First-principles data

DFT-r2SCAN gives Bi2Ni2LaBa (P-3m1, No. 164) (remark: without LO-TO splitting) a highest-frequency Γ mode without LO–TO splitting of 184 cm-1. PET-OMAD-S (machine-learned potential) predicts that Mo2V5 (I4/mmm, No. 139) (remark: without LO-TO splitting) has a highest-frequency Γ mode without LO–TO splitting of 284 cm-1. DFT-PBEsol predicts that CaZnPtGe2 (I-4m2) has a lowest zone-centre optic mode frequency (negative when imaginary) of 25.98 cm-1, a phonon contribution to the basal-plane electrical resistivity at 300 K of 32.62 μΩ-cm, a phonon-limited resistivity along the c axis at 300 K of 27.49 μΩ-cm, a total EPC strength λ of 0.602 and an electronic mean free path ℓ at 300 K of 5.325 nm. DFT-HSE06 predicts that BaNi3Ga2 (P6/mmm) has a bulk modulus B of 93 GPa. DFT-PBEsol gives In2BNP2 (Cm) (-2.25% uniaxial strain along [001]) a cell volume per atom of 17 Å3/atom. DFT (LDA) predicts that SnHgSr (P63mc, No. 186) has a D(E) averaged from about 0.2 eV below to about 0.2 eV above E_F of 0.122 states/eV per atom. DFT-HSE06 gives Y3MgO (Pm-3m, No. 221) (at the lattice parameters of MgLa3O) a calculated E_g of 0.0 eV. Stillinger-Weber (force field) gives Hg4SSe2Te (I-42m) a C44 of 22.56 GPa, a Γ-point frequency of the computational cell's topmost phonon branch of 328.6 cm-1, a Poisson's ratio (Voigt–Reuss–Hill average) of 0.342, a longitudinal acoustic velocity (polycrystalline average) of 3.087 km s⁻¹, a polycrystalline shear wave velocity of 1.512 km s⁻¹ and a Θ_D (elastic) of 165.3 K. HSE06+D3(BJ) gives SbS2 (C2/m, No. 12) a calculated lowest direct band-gap energy E_dir of 1.822 eV. PET-OMAD-S (machine-learned potential) gives Pt2Mo-type Ni2V (Immm, No. 71) (remark: without LO-TO splitting) a highest-frequency Γ mode without LO–TO splitting of 279 cm-1. As measured, AuSn4 (Aea2) has a formation enthalpy of -39.5 kJ/mol, or -0.0819 eV per atom (by solution calorimetry). PBEsol+D3(BJ) gives η-AuSn4 (Ccce) (remark: doubtful: it includes the strain energy of another functional's geometry) a formation energy per atom of -0.2 eV/atom. DFT-r2SCAN predicts that MoW2N3 (R32) has a ρ of 13.79 g/cc, a mean NN distance of 2.178 Å, a length of lattice vector a of 4.948 Å, a unit cell dimension c of 8.612 Å and a ⟨d_NN⟩ (W site, 6-fold coordination) of 2.182 Å. DFT-HSE06 gives In3AlS2Se4 (P1, No. 1) (remark: doubtful: it includes the strain energy of another functional's geometry) an enthalpy of mixing ΔH_mix from the Cc end members Al2SSe2 and In2SSe2 of 1.581 meV/atom. DFT-PBEsol gives K4Pt2Se3S (C2) a bulk modulus B of 33 GPa. As measured, CdS0.6Te0.4 (alloy) has an optical gap of 1.54 eV (film, direct allowed transition, Tauc plot). r2SCANh predicts that Cd5S3Te2 (I-4m2) has a calculated E_g of 1.4 eV. GAM predicts that HfSi2GeO8 (Cmm2, No. 35) has an orientationally averaged electronic relative permittivity ε_r,∞ of 4.037 and a mean long-wavelength refractive index of 2.009. HSE06+D3(BJ) predicts that TiReS2Te2 (P3m1) (remark: without LO-TO splitting) has a highest-frequency Γ mode without LO–TO splitting of 410 cm-1. DFT-r2SCAN predicts that Ge2N2O (Imm2) (+0.8% biaxial strain in the (001) plane) has an elastic strain energy of 1.051 meV/atom and a mean in-plane normal stress in the tension-positive convention of 1.812 GPa. BEEF-vdW predicts that AuMoZr2 (Fm-3m, No. 225) has a D(E) averaged from about 0.2 eV below to about 0.2 eV above E_F of 0.795 states/eV per atom and a mean Fermi velocity ⟨v_F⟩ of 4.168 10⁵ m/s. DFT-r2SCAN predicts that YLaK2O4 (P2/m, No. 10) ([010], [001] shear strain component = +3.38%) has a mean NN distance of 2.450 Å, a smallest first-neighbour distance of lanthanum of 2.426 Å and a maximum first-shell La–neighbour separation r_max of 2.447 Å. DFT-PBEsol gives Ga2BAlN3As (Pm, No. 6) a polycrystalline shear modulus in the Voigt-Reuss-Hill approximation of 97.46 GPa, a Young's modulus (Voigt–Reuss–Hill average) of 244.3 GPa, a Γ-point frequency of the computational cell's topmost phonon branch of 876.5 cm-1, a Poisson's ratio (Voigt–Reuss–Hill average) of 0.254, a longitudinal acoustic velocity (polycrystalline average) of 7.564 km s⁻¹ and a polycrystalline shear wave velocity of 4.346 km s⁻¹. HSE12s gives Ir2SiGe3 (Pm, No. 6) a D(E) averaged from about 0.4 eV below to about 0.4 eV above E_F of 0.280 states/eV per atom and an enthalpy of mixing ΔH_mix from the Pnnm end members IrGe2 and IrSi2 of -2.039 meV/atom. DFT-PBEsol predicts that CaTaP2 (R-3m) has a Θ_D (elastic) of 397.9 K. DFT-PBEsol gives BeMg3S2Te2 (R3m) a low-frequency dielectric constant of 8. DFT-r2SCAN predicts that InPS3Se (P1, No. 1) ([001] axis strained uniaxially by -1.5%) has a lowest zone-centre optic mode frequency (negative when imaginary) of 65.10 cm-1, an orientationally averaged electronic relative permittivity ε_r,∞ of 5.430 and a mean long-wavelength refractive index of 2.330. DFT-PBEsol gives BaMgAl2Si (Imm2) an electrical resistivity at 300 K of 41 μΩ-cm. DFT-HSE06 predicts that Sn2ZnPbSe4 (Pmmm, No. 47) (at the lattice parameters of PbCdSn2Se4) has a calculated E_g of 0.0 eV. DFT-r2SCAN predicts that Cd4GeS5 (I4/mmm, No. 139) has a cell volume per atom of 20 Å3/atom. MS-PBEl predicts that GaGeP (P3m1) has a cell volume per atom of 21 Å3/atom. DFT-r2SCAN gives ZrCdK2O4 (I-4, No. 82) a calculated lowest direct band-gap energy E_dir of 3.650 eV. DFT (LDA) predicts that Rb2KF3 (I4/mmm, No. 139) (remark: doubtful: it relaxed to a cell whose proportions differ from the given one's by over 8%) has a cell volume per atom of 26 Å3/atom. DFT-PBEsol predicts that ZnNa2OTe (P4/mmm, No. 123) has a polycrystalline shear modulus in the Voigt-Reuss-Hill approximation of 26.44 GPa, a Young's modulus (Voigt–Reuss–Hill average) of 66.77 GPa, a C11 of 78.23 GPa, a C12 of 2.16 GPa, a C13 of 48.02 GPa and a C33 of 136.5 GPa.